DFT results

Crystal; Symmetry; Case; Method; Result; expt.
trigonal O3Rb2Se; P-3m1; -; r2SCAN+rVV10; magnetization M 0.00 Bohr magnetons per atom; -
CoGeF8; P21/c; -; r2SCAN+U; "relative volume change on filling with lithium 6.7 %; average lithium insertion voltage 6.01 V; average binding energy E_b of Li in the voids of the host lattice 6.01 eV/atom; moles of Li atoms taken up per mole of host formula units 2; energy above competing phases after full Li insertion 53 meV per atom"; -
Li2Sn5; P4/mbm; -; DFT-r2SCAN; formation enthalpy -0.15 eV/atom; -
monoclinic La4N2Se3; C2/c; -; DFT-PBE; V/N 25.7 Å3/atom; -
rhombohedral Co3MgMnSc; R3m; -; DFT-r2SCAN; "maximum local magnetic moment 3.33 Bohr magnetons; J_s 0.99 T; Fermi-level spin polarization magnitude 43 %; energy of the lowest non-ferromagnetic order relative to the ferromagnetic state 75 meV per magnetic atom"; -
rhombohedral As8AuNi3; R-3; -; DFT-r2SCAN; magnetization M 0.00 Bohr magnetons per atom; -
AlPO4; P21; -; DFT-r2SCAN; magnetization M 0.00 Bohr magnetons per atom; -
tetragonal CoLiO8S2; P-4; -; r2SCAN+U; magnetization M 0.00 Bohr magnetons per atom; -
RbScTiO4; I-4; -; DFT-HSE06; calculated smallest direct gap 5.80 eV; -
tetragonal CsIO4; I4_1/amd; -; DFT-r2SCAN; "crystallographic density D_x 3.59 g cm⁻³; formation energy ΔE_cp relative to the most competing phases 141 meV per atom; cohesive energy per atom 2.93 eV/atom"; CsIO4 (Pnma): density 4.26 g/cm³
rhombohedral As3NaZn4; R-3m; -; r2SCAN+rVV10; V/N 19.8 Å3/atom; volume 20.61 Å³/atom (200 K, diffraction)
tetragonal F5I2RbSc2; I4/mmm; -; r2SCAN+rVV10; bulk modulus B 33 GPa; -
orthorhombic Lu2O4Ra; Cmcm; -; DFT-HSE06; V/N 15.6 Å3/atom; -
NiCrF6; Fm-3m; -; DFT-r2SCAN; magnetization M 0.50 Bohr magnetons per atom; -
chalcostibite CuS2Sb; -; -; DFT-r2SCAN; "crystallographic density D_x 4.93 g cm⁻³; cohesive energy per atom 3.41 eV/atom"; density 4.95 g/cm³ (chalcostibite)
tetragonal AlFe4Si8; P4/mmm; double counting: fixed, kelvin: 600; PBEsol+DMFT at 600 K with a fixed double counting, paramagnetic; "DMFT-calculated electronic gap of the paramagnet 0.0 eV; DMFT quasiparticle mass enhancement m*/m_b 1.2; Sommerfeld constant per formula unit calculated within DMFT 7.9 mJ/(mol K²); maximum persistent local magnetic moment along one axis in the paramagnetic state (DMFT) 0.1 Bohr magnetons; largest equal-time local moment ⟨m_z²⟩^(1/2) from dynamical mean-field theory (DMFT) 1.58 Bohr magnetons"; -